We ran HSE06 on RbAsS₂ (Cc, no. 9) and found that its calculated E_gap is 2.82 eV.

When HfZrS₄ (C2/m, no. 12) is calculated with MN12-L, the calculated E_gap is 1.38 eV.

We ran r²SCAN on 2H-Ag and found that its volume per atom is 17.3 Å^3/atom. When Ag (P63/mmc) is measured, the volume is 17.81 Å³/atom (diffraction).

When SrSi₂ (P6₃mc, no. 186) is calculated with PET-MAD-S 1.6 (machine-learned potential), the volume per atom is 24.4 Å^3/atom. Experimentally, SrSi2 (P4332) has a volume of 23.04 Å³/atom (diffraction).

When Ti (P6/mmm) (-1.2% uniaxial strain along [1-100]) is calculated with AM05, the average electron speed at the Fermi level is 2.255 10⁵ m/s.

When In₂GaAs₂Sb (P3m1, no. 156) (under uniaxial strain of +0.8% in the [0001] direction) is calculated with TM (remark: doubtful: the cell isn't fully relaxed), the calculated E_gap is 0.00 eV.

We ran r²SCAN+D3(BJ)-ATM on GeBiTe₃ (R3̄, no. 148) (remark: without LO-TO splitting) and found that its ω_max(Γ) is 289 cm⁻¹.

When Ca₂IrRhAg (Cm, no. 8) is calculated with r²SCAN, the calculated E_gap is 0.00 eV.

When D022 TaPd3 (I4/mmm) is calculated with r²SCAN, the lattice constant a is 3.895 Å, the c is 8.006 Å, the ρ is 13.68 g/cc and the average nearest-neighbor distance is 2.754 Å. In experiments on it, a = 3.88, c = 7.978 Å (diffraction).

We ran r²SCAN+D3(BJ)-ATM on cubic double perovskite Sr₂AlNbO₆ (under uniaxial strain of +0.8% in the [110] direction) and found that its total (electronic + ionic) dielectric constant is 25.5. Experimentally, unstrained Sr2AlNbO6 (Fm-3m) has a static permittivity of 25 (ceramic, microwave frequency).

When CoAlSi (F4̄3m, no. 216) is calculated with RPA@r²SCAN, the ΔE_f is -0.28 eV per atom.

We ran SevenNet-l3i5 (machine-learned potential) on SrMgZnAl2 (Imm2) and found that its bulk modulus B_0 is 43 GPa.

We ran PET-MAD-S 1.6 (machine-learned potential) on Ni₂B (I4/mcm, no. 140) (+2% equibiaxial strain in (001), other strain components zero) and found that its E_strained − E_unstrained is 11.59 meV atom⁻¹ and its average of the two in-plane principal stresses (tension taken as positive) is 10.42 GPa.

When thortveitite-type Sc₂Si₂O₇ (at p = 3 GPa) is calculated with r²SCAN, the longest center-to-vertex distance in the Sc coordination polyhedron is 2.177 Å and the ΔV/V_0 is -1.702 %.

When Pd3Cu (I4/mmm) is calculated with MGGAC (remark: doubtful: the average over energy may be far from the value at the Fermi level itself, and can even change the other way), the D(E) averaged from about 0.2 eV below to about 0.2 eV above E_F is 1.248 states/eV per atom.

We ran PBEsol on Y₆In₂GaP₃ (C2/m, no. 12) ((010)-plane biaxial strain: +0.5%) and found that its volume per atom is 24.8 Å^3/atom.

We ran HSE06 on AuPd (I4₁/amd, no. 141) (at the lattice parameters of AuCu) and found that its calculated E_gap is 0.00 eV.

We ran GFN1-xTB (tight binding) on RuNi₃Si₈ (Pm3̄m, no. 221) and found that its VRH shear modulus G is 13.79 GPa, its Young's modulus E in the Hill approximation is 39.70 GPa, its second-order elastic constant C11 is 114.8 GPa, its second-order elastic constant C12 is 107.3 GPa, its second-order elastic constant C44 is 30.45 GPa and its ν_VRH is 0.440.

When TiCuAl₄ (P3m1, no. 156) is calculated with r²SCAN, the ρ is 3.948 g/cc, the average nearest-neighbor distance is 2.714 Å, the lattice constant a is 2.821 Å and the ⟨d⟩ from the Ti site to its 12 NNs is 2.793 Å.

When In₄BPSb₄ (R3m, no. 160) is calculated with PET-OMAD-S (machine-learned potential) (remark: without LO-TO splitting), the ω_max(Γ) is 518 cm⁻¹.

We ran SevenNet-l3i5 (machine-learned potential) on Mg2CdHgZnTe5 (Cm) and found that its lowest zone-center optical phonon frequency (negative if imaginary) is 24.25 cm⁻¹.

We ran HISS on Si5C3Ge2 (I-4m2) (+0.8% biaxial strain in the (001) plane) and found that its volume per atom is 13.9 Å^3/atom.

When HfPt₆Ga (P4/mmm, no. 123) is calculated with LAK, the D(E) averaged from about 0.2 eV below to about 0.2 eV above E_F is 0.504 states/eV per atom.

We ran PBEsol on L10 CoFe (P4/mmm, no. 123) and found that its magnetic moment is 0.00 μB per atom. Experiment gives CoFe (ordered CsCl type, Pm-3m) a saturation moment per atom of 2.5 μB (298 K, atomically ordered, approximate value).